Simulation summary

[PBEsol] Ge3N4 (germanium nitride) (space group I-43d): energy per atom referenced to the P63/m structure = 48.93 meV atom⁻¹
[r²SCAN+D3(BJ)] Hf2TiS6 (space group R-3): calculated density = 5.181 g cm⁻³, mean nearest-neighbour distance = 2.464 Å, a-axis lattice constant = 6.165 Å, c = 17.44 Å, average nearest-neighbor distance around S (CN = 3) = 2.501 Å
[r²SCAN+D3(BJ)] trigonal selenium, at 2 GPa: average volume per atom = 24.4 Å³/atom; vs experiment: Se (P3221) at ambient pressure: volume 27.10 Å³/atom (diffraction)
[LDA] YZnGa2Al4 (space group P4/mmm): ΔE_f = -0.21 eV per atom
[HSE06] BaGe2 (space group R-3m): near-Fermi-level density of states (DOS, window half-width ≈ 0.2 eV) = 0.145 states/eV per atom
[r²SCAN+rVV10] CaTlSeI (space group R3m): directionally averaged hole effective mass (harmonic mean) = 0.464 m_0
[rigid-ion Morse (force field)] Al4GeSnO10 (space group Amm2) (remark: without LO-TO splitting): highest Γ-point phonon frequency = 951 cm⁻¹
[PBEsol] AlBP2 (space group R3m), +3.6% shear strain between [1-100] and [0001]: E_strain = 3.796 meV atom⁻¹, shear stress component = 2.110 GPa
[PET-OMAD-S (machine-learned potential)] In2SeS (space group R3m) (remark: without LO-TO splitting): highest Γ-point phonon frequency = 212 cm⁻¹
[PET-MAD-S 1.6 (machine-learned potential)] RbIn2BiI6 (space group R3): ΔE_f = -0.88 eV per atom
[PBEsol] Sr2Au2NiO2Se2 (space group I4/mmm) (remark: without LO-TO splitting): highest Γ-point phonon frequency = 419 cm⁻¹
[LDA] ZnSnSe (space group P3m1): average volume per atom = 21.3 Å³/atom
[GW (G₀W₀@r²SCAN)] Ba3Hf2O7 (space group I4/mmm), -0.75% biaxial strain in the (100) plane: calculated direct gap E_g,dir = 5.173 eV
[optB86b-vdW] In2Sc3N5 (space group C2/m): calculated E_gap = 1.19 eV
[PBEsol] Na2Ge2O5 (sodium digermanate) (space group C2/m): lowest ω_opt(Γ) (< 0 if imaginary) = -126.1 cm⁻¹, mean high-frequency relative permittivity = 3.235, n_avg (long-wavelength limit, mean over directions) = 1.798
[CHGNet 0.3.0+D3(BJ) (machine-learned potential)] Cs2SeI4 (space group I4/mmm), -2.4% biaxial strain in the (001) plane: average volume per atom = 48.4 Å³/atom